Simulation summary

crystal; space group; observed; functional; average volume per atom [A^3/atom]
BaLa2In2S7; Pbam; -; HSE06; 24.7
orthorhombic perovskite TbFeO3; -; volume 11.39 Å³/atom (diffraction); PBE0; 11.3
rock-salt ScN; -; volume 10.94 Å³/atom (diffraction); rVV10; 11.6
cubic AgSbO3; Fd-3m, #227; volume 13.44 Å³/atom (298 K, diffraction); vdW-DF-cx; 13.7